PBEsol predicts that the (101) surface of AgAu [P4/mmm] (7.0 Å film) has a γ_surf of 1.02 J/m^2.

HSE06 predicts that Rh2O3(II)-type Al2O3 has a computed Eg of 7.28 eV. When Al2O3 (α, R-3c) is measured, the band gap is 8.8 eV (direct).

r2SCAN+D3(BJ) gives Sn substituting for Ti in ZrTiSe3Te [Pm] (1 in 4) a substitutional energy of 2.90 eV.

PBE predicts that RuIr [P4/mmm, #123] has a Hill shear modulus of 225.4 GPa, an E_VRH of 551.8 GPa, a direction-averaged Drude plasma frequency of 9.719 eV, an unscreened plasma energy in the basal plane of 9.760 eV, a c-axis unscreened plasma energy of 9.637 eV and a direction-averaged ρλ of 3.966 10⁻¹⁶ Ω m².

PBE predicts that LiAg [I4_1/amd, #141] has an average volume per atom of 16.4 A^3/atom. Experimentally, LiAg (Pm-3m) has a volume of 15.90 Å³/atom (diffraction).

WC gives P substituting for O (P_O) in ilmenite MgTiO3 (doped with 16.7% phosphorus) a M_tot per cell of 1 μ_B and a largest on-site spin moment of 0.606 μ_B.

PBEsol gives Cu2Ga2Se3S [I4/mmm, #139] an average volume per atom of 17.3 A^3/atom.

PET-OMAD-S (machine-learned potential) predicts that InGaAsBi [R3m] has a ΔHf of -0.07 eV per atom.